At the DFT-r2SCAN level, orthorhombic ZnSb [Pbca] (-2% uniaxial strain along [100]) shows a maximum distance from Zn to its first-shell neighbors of 2.822 Å and an average transverse strain of 0.501 %.
At the PET-OMAD-S+D3(BJ) (machine-learned potential) level, Bi2Te3 [R-3m] (remark: without LO-TO splitting) shows a highest-frequency Γ mode without LO–TO splitting of 138 cm⁻¹. Experimentally, it has a highest zone-centre phonon of 134 cm⁻¹ (tetradymite, Raman spectroscopy).